Computed values

Experimentally, BaNb2O3(PO4)2 (R-3m) has a band gap of 3.55 eV (powder, UV/Vis spectroscopy). Within r2SCAN, BaNb2O3(PO4)2 [Cm] is found to have a theoretical least direct gap of 2.86 eV. tetragonal CaSiAs2 [I-42d, tetragonal] was studied in HSE06, where its theoretical least direct gap equals 2.08 eV. orthorhombic MoCsO2F3 [Imma, orthorhombic] was studied in HSE06, where its theoretical least direct gap equals 5.17 eV. Within HSE06, rhombohedral RbTlI2O6 [R3m, rhombohedral] is found to have a theoretical least direct gap of 3.90 eV. α-HfNI was studied in HSE06, where its theoretical least direct gap equals 2.63 eV. Within HSE06, triclinic K4GeO4 [P-1, triclinic] is found to have a theoretical least direct gap of 4.60 eV. Within HSE06, monoclinic AuCu2CsS2 [C2/m, monoclinic] is found to have a theoretical least direct gap of 2.86 eV. When Al2BeO4 (Pnma) is measured, the band gap is 9.0 eV (single crystal, 300 K, estimate from VUV reflection and luminescence excitation spectra). cubic Al2BeO4 [Fd-3m, cubic] was studied in HSE06, where its theoretical least direct gap equals 8.64 eV. Within HSE06, tetragonal CaLiH3 [P4/mbm, tetragonal] is found to have a theoretical least direct gap of 3.56 eV. Experimentally, YN (Fm-3m) has a smallest direct gap of 1.45 eV (powder, optical absorption edge). rock salt YN [Fm-3m, cubic] was studied in HSE06, where its theoretical least direct gap equals 1.54 eV. rhombohedral Bi2YO4F [R-3m, rhombohedral] was studied in HSE06+D3, where its theoretical least direct gap equals 4.32 eV, its density equals 8.43 g/cm³ and its energy above competing phases equals 14 meV/atom. trigonal Ti2HfBa3O9 [P-3m1, trigonal] was studied in HSE06, where its theoretical least direct gap equals 3.82 eV.